DFT results

Task: estimate the DFT (PBEsol) result for ScAlO3 (R3c).
Answer: a-axis length 5.070 angstrom, c lattice constant 13.14 angstrom, crystal density 4.085 g/cc, ⟨d_NN⟩ 1.913 angstrom and minimum interatomic distance 1.877 angstrom
Measurements on ScAlO3 (perovskite, Pnma) find a density of 4.28 g/cm³.

Task: estimate the DFT (PBEsol) result for the Lu_Y defect in trigonal YCe2O3 (P-3m1) (1 in 4).
Answer: a-axis length 3.407 angstrom, c lattice constant 8.536 angstrom, mean distance between the dopant and its 6 nearest neighbours 2.282 angstrom and volumetric strain based on volume per atom -0.560 %

Task: estimate the PBE+D3(BJ) result for trigonal ordered Ga0.5Al0.5Se0.75S0.25 (P3m1).
Answer: a-axis length 3.705 angstrom and c lattice constant 31.93 angstrom

Task: estimate the PBE+D3(BJ) result for As substituting for Te in InTe (P63/mmc) (6.25% As).
Answer: a-axis length 4.313 angstrom, c lattice constant 17.41 angstrom, mean distance between the dopant and its 3 nearest neighbours 2.636 angstrom and volumetric strain based on volume per atom -1.055 %

Q: What does DFT (PBEsol) give for the Te_Sb defect (site 2 of 4) in orthorhombic AlGa3In2Sb6 (Pmm2) (1 in 12)?
A: The a-axis length is 4.431 angstrom, the unit cell dimension b is 13.42 angstrom, the c lattice constant is 6.277 angstrom, the mean distance between the dopant and its 4 nearest neighbours is 2.805 angstrom and the volumetric strain based on volume per atom is 1.363 %.

Q: What does DFT (PBEsol) give for tetragonal Cu2SrAs2 (I4/mmm)?
A: The a-axis length is 4.142 angstrom and the c lattice constant is 10.78 angstrom.
In the lab, it shows a = 4.272, c = 10.2 Å (ThCr2Si2-type tetragonal, 300 K, powder XRD).

Task: estimate the DFT (PBEsol) result for monoclinic In2Cu3ScO6 (C2/m).
Answer: a-axis length 5.684 angstrom, unit cell dimension b 9.848 angstrom, c lattice constant 6.038 angstrom, crystal density 5.806 g/cc, ⟨d_NN⟩ 1.907 angstrom and interaxial angle β in the conventional cell 108.2 °

Task: estimate the DFT (PBEsol) result for cubic GeTe (Fm-3m).
Answer: a-axis length 5.899 angstrom, crystal density 6.478 g/cc, ⟨d_NN⟩ 2.950 angstrom and mean interatomic distance between germanium and its 6 nearest neighbouring atoms 2.950 angstrom
When it is measured, a = 6.01 Å (β, rock-salt, high-temperature phase, stable above 630-700 K) and the density is 6.14 g/cm³ (halite).

Task: estimate the DFT (PBE) result for tetragonal CoRh4Fe5 (P4/m).
Answer: a-axis length 6.638 angstrom and c lattice constant 2.986 angstrom

Task: estimate the DFT (PBEsol) result for Co substituting for Ni in PdNi (R-3m) (12.5% Co).
Answer: a-axis length 2.649 angstrom, c lattice constant 12.54 angstrom, mean distance between the dopant and its 12 nearest neighbours 2.617 angstrom and volumetric strain based on volume per atom 0.016 %

Q: What does r2SCAN meta-GGA give for dhcp Al (P63/mmc)?
A: The a-axis length is 2.812 angstrom and the c lattice constant is 9.325 angstrom.

Task: estimate the DFT (PBEsol) result for rhombohedral AgLiCl2 (R-3m).
Answer: a-axis length 3.721 angstrom and c lattice constant 18.47 angstrom